We ran PET-MAD-S 1.6 (machine-learned potential) on B20 iron monosilicide and found that its V/N is 10.7 Å3/atom. We ran PBEsol on BaMg₂Pb₂ in P4/nmm, tetragonal (ε_biax = +0.75% in the (001) plane) and found that its V/N is 30.0 Å3/atom. As measured, unstrained BaMg2Pb2 (P4/nmm) has a volume of 30.27 Å³/atom (diffraction). When InAlSb₂ in P3m1, trigonal (ε_biax = -0.5% in the (0001) plane) is calculated with PET-OMAD-S (machine-learned potential), the V/N is 31.5 Å3/atom. When Sr₂TiRuO₆ in P4/mmm, tetragonal is calculated with LDA, the V/N is 11.5 Å3/atom. We ran LDA on InGa₂SbAs₂ in P3m1, trigonal and found that its V/N is 26.0 Å3/atom. We ran LDA on SnZnSSe in Pmc2₁, orthorhombic and found that its V/N is 24.7 Å3/atom. When hexagonal tungsten trioxide in P6/mmm, hexagonal is calculated with LDA, the V/N is 14.8 Å3/atom. When it is measured, the volume is 14.99 Å³/atom (diffraction). We ran MACE-MPA-0 (machine-learned potential) on zinc-blende iron mononitride (at a pressure of 6 GPa) and found that its V/N is 9.1 Å3/atom. Experiment gives FeN (F-43m) at ambient pressure a volume of 9.99 Å³/atom (diffraction).